DFT results

intermetallic La2RhAgGa (#11) by DFT-r2SCAN => nearest neighbours (Rh–Ga) 2.48 Å, nearest neighbours (Ag–Ga) 2.68 Å, nearest neighbours (La–Rh) 2.88 Å
Sr2Pd3O8 (strontium palladium oxide) (#12) by DFT-r2SCAN => nearest neighbours (Pd–O) 1.98 Å, nearest neighbours (Sr–O) 2.39 Å
Rb3NaU3Se8 (rubidium sodium uranium selenide) (#12) by r²SCAN+rVV10 => hole mass (along b) 6.2 m_e, hole mass (along a) 8.8 m_e
La2Rh2Ir3B4 (lanthanum rhodium iridium boride) (#69), Mössbauer hyperfine parameters of 193Ir by DFT-r2SCAN => mean isomer shift against Ir metal -0.01 mm/s
Pd3GeSe (Pmc21) by DFT-r2SCAN => reflectance (450 nm) 54 %, reflectance (550 nm) 51 %, reflectance (633 nm) 52 %, reflectance (650 nm) 52 %
intermetallic HfZrFe (#12) by r²SCAN with spin–orbit coupling => magnetic anisotropy constant 1.74 MJ/m³, magnetic anisotropy energy 0.61 meV per magnetic atom
CaMn2P2 (P-3m1) by r²SCAN shifted to the HSE06 gap => theoretical onset above band gap 0.21 eV, onset of direct absorption at 10 per μm 1.96 eV, direct absorption at 589 nm 13 per μm, efficiency of an ideal solar cell 0.5 μm thick by direct absorption 24.7 %
Sc5Rh2PdIn2 (P4/mbm) by DFT-r2SCAN => reflectance (450 nm) 50 %, reflectance (550 nm) 51 %, reflectance (633 nm) 54 %, reflectance (650 nm) 54 %
CsCr(SeO4)2 (#147) by r²SCAN shifted to the HSE06 gap => refractive index at 589 nm (across c) 1.73, refractive index at 589 nm (along c) 1.72
intermetallic Sr3MgSn3 (#12) by DFT-r2SCAN => mean Bader charge (Sr) 1.33 e, mean Bader charge (Mg) 1.37 e, mean Bader charge (Sn) -1.79 e
Ca5AlTi3NbSi5O25 (P-1) by DFT-r2SCAN => theoretical band gap 3.44 eV
RbCe2Br6 (rubidium cerium bromide) (#15) by DFT-HSE06 => sizes of the largest moments within atomic spheres (Ce) 1.28 μB
Mn2Cm2O7 (#227) by r²SCAN+U => formation energy -2.70 eV/atom
intermetallic LaMgRh (#62) by DFT-r2SCAN => colour CIELAB (L*) 78, colour CIELAB (a*) -1, colour CIELAB (b*) -1, colour CIELAB (C*) 1
PbCu(CO3)2 (#2) by DFT-HSE06 => theoretical least direct gap 3.50 eV, theoretical band gap with spin-orbit coupling 3.48 eV
CaPtZn2Si (calcium platinum zinc silicide) (#44) by DFT-r2SCAN => width of hyperbolic range 0.00 eV, mean interband ε2 from 800 to 2500 nm 32
Ba2PoO (#129) by r²SCAN+rVV10 => hole mass (in the ab plane) 2.6 m_e, hole mass (along c) 0.37 m_e
BaPtIn4 (Cmcm) by DFT-r2SCAN => mean Bader charge (Ba) 1.17 e, mean Bader charge (Pt) -1.40 e, mean Bader charge (In) 0.06 e
Mg2IrGe (magnesium iridium germanide) (#194) by DFT-r2SCAN => elastic constant (C11) 242 GPa, elastic constant (C12) 120 GPa, elastic constant (C13) 48.8 GPa, elastic constant (C33) 147 GPa, elastic constant (C44) 64.7 GPa
intermetallic Ru2Ga (#139) by DFT-r2SCAN => nearest neighbours (Ru–Ru) 2.58 Å, nearest neighbours (Ru–Ga) 2.71 Å
intermetallic Mg2Pt9Sn (#123) by DFT-r2SCAN => volume 15.5 Å³/atom
intermetallic Sc2Ni2In (#127) by DFT-r2SCAN => states at the Fermi level 0.53 per eV per atom
SrLaGe4 (strontium lanthanum germanide) (#119) by DFT-r2SCAN => electrons per atom (filled shells, Ge 4p) 2.9, band centre from the Fermi level (filled shells, Ge 4p) -3.37 eV
DyTi2Ga4 (I4/mmm) by DFT-r2SCAN => states at the Fermi level per eV per atom of its element (Dy 5d) 0.45, states at the Fermi level per eV per atom of its element (Ti 3d) 1.07, states at the Fermi level per eV per atom of its element (Ga 4s) 0.018, states at the Fermi level per eV per atom of its element (Ga 4p) 0.19
distorted trirutile CrTa2O6 by r²SCAN+U => Neel temperature 29 K, mean field temperature 38 K, Curie Weiss temperature 12 K, magnon bandwidth 7.3 meV, fastest magnon speed 1.7 km/s, slowest magnon speed 1.0 km/s; vs experiment: Néel temperature = 10.3 K (by neutron diffraction, on a powder), Curie-Weiss temperature = -30 K (from the magnetic susceptibility, on a powder)
PrBS3 (Pna21) by r²SCAN shifted to the HSE06 gap (remark: 4f levels left out) => onset of direct absorption at 1 per μm 3.41 eV, theoretical onset above band gap 0.05 eV, onset of direct absorption at 10 per μm 3.71 eV, direct absorption at 589 nm 0.00 per μm, efficiency of an ideal solar cell 0.5 μm thick by direct absorption 1.6 %
intermetallic YPd6Cu5 (#65) by DFT-r2SCAN => mean Bader basin volume (Y) 12.8 Å³, mean Bader basin volume (Pd) 16.8 Å³, mean Bader basin volume (Cu) 11.8 Å³
Ca2Cr2O7 (calcium chromium oxide) (#12) by DFT-HSE06 => theoretical least direct gap 2.19 eV
Tl2MgVCl6 (thallium magnesium vanadium chloride) (#14) by r²SCAN+U => mean Bader charge (Tl) 0.79 e, mean Bader charge (Mg) 1.75 e, mean Bader charge (V) 1.47 e, mean Bader charge (Cl) -0.80 e
Na2MnSiO4 (Pc) by r²SCAN+U => Neel temperature 2.1 K, mean field temperature 4.7 K, Curie Weiss temperature -6.0 K
NaMoO3(IO3) (#4) by DFT-r2SCAN => mean Bader charge (Na) 0.90 e, mean Bader charge (Mo) 2.83 e, mean Bader charge (I) 2.67 e, mean Bader charge (O) -1.07 e
RhSbO4 (P21/c) by DFT-HSE06 => theoretical band gap 2.41 eV